CaNiO2 [R-3m] by r2SCAN+U -> bulk modulus 155 GPa
Ca3O4Y [P4/mmm] by r2SCAN -> bulk modulus 128 GPa
Al3MoO6 [R32] by r2SCAN+U -> bulk modulus 239 GPa
Nb4WCN4 [Amm2] by r2SCAN -> bulk modulus 345 GPa
La3N6Ta2 [I4/mmm] by r2SCAN -> bulk modulus 172 GPa
monoclinic Gd2MoO6 by r2SCAN -> bulk modulus 119 GPa
orthorhombic LaFeO3 [Pnma] by r2SCAN+U -> bulk modulus 176 GPa; vs lab value: bulk modulus 172 GPa (high-pressure diffraction)
Cs2LuYSi2S8 [P1] by r2SCAN -> bulk modulus 27 GPa
PdThSe2 [P21/c] by r2SCAN -> bulk modulus 81 GPa
Ba2La14Al4O5Te2 [I4/mmm] by r2SCAN+rVV10 -> bulk modulus 64 GPa
Er4Lu3Pd4 [I4/mmm] by r2SCAN -> bulk modulus 73 GPa
BO6Sc3 [Pnma] by r2SCAN -> bulk modulus 177 GPa
As6CrGdIn16Se36 [P1] by r2SCAN+rVV10 -> bulk modulus 27 GPa
Mn3Co3Bi2 [P-6m2] by r2SCAN -> bulk modulus 67 GPa
NbS3Ta [Cm] by r2SCAN -> bulk modulus 98 GPa
BiPd5S2 [I4/mmm] by r2SCAN+rVV10 -> bulk modulus 55 GPa
Pt2AsP3 [R-3] by r2SCAN+rVV10 -> bulk modulus 186 GPa
Lu3NRhZn2 [Fd-3m] by PBEsol -> bulk modulus 123 GPa
CdHgLi4S8Sn2 [Pm] by r2SCAN+rVV10 -> bulk modulus 41 GPa
HfLi2Te3 [C2/m] by r2SCAN+rVV10 -> bulk modulus 35 GPa
O7PbV2 [P-31c] by r2SCAN+U -> bulk modulus 28 GPa
GaLi2Pt [P6_3/mmc] by r2SCAN -> bulk modulus 68 GPa
AsGa2InSe3 [Pmm2] by r2SCAN+rVV10 -> bulk modulus 41 GPa
UV30C30H [R-3] by r2SCAN -> bulk modulus 292 GPa